optB88-vdW run on tetragonal Ru3Nb (I4/mmm, No. 139), -2.4% uniaxial strain along [001] finished: calculated energy band gap = 0.0 eV [measured: unstrained Ru3Nb (phase not stated): band gap = 0 eV (a metal, no gap)]
BEEF-vdW run on rhombohedral C5P4 (R3c, No. 161) finished: formation energy from the elements = 1.0 eV atom⁻¹
TM run on orthorhombic ZrScNO2 (I2_12_12_1, No. 24) finished: calculated energy band gap = 2.2 eV
DFT (PBEsol) run on CaPbTi2O6 (Amm2) finished: me* = 0.76 m₀
r2SCAN meta-GGA run on orthorhombic CaVO3 (Pnma) finished: lattice parameter a = 5.360 Å, lattice parameter b = 7.522 Å, length of lattice vector c = 5.315 Å, density ρ = 4.309 g/cm³, average nearest-neighbor distance = 2.006 Å, minimum distance from Ca to its nearest neighbors = 2.368 Å [measured: b = 7.521 Å (on the paper's own axes), density = 4.291 g/cm³ (perovskite type, X-ray cell volume)]
r2SCAN meta-GGA run on AuHg2GaTe4 (I-4) finished: mean atomic volume = 33 Å^3/atom
AM05 run on trigonal In3As2Sb (P-3m1, No. 164), -1.2% uniaxial strain along [0001] finished: electronic DOS in a window of about ±0.2 eV centered on the Fermi energy = 0.476 states/eV per atom
r2SCAN meta-GGA run on orthorhombic Co2SrO3 (Cmmm, No. 65) (remark: doubtful) finished: magnetization M = 0.5 μ_B/atom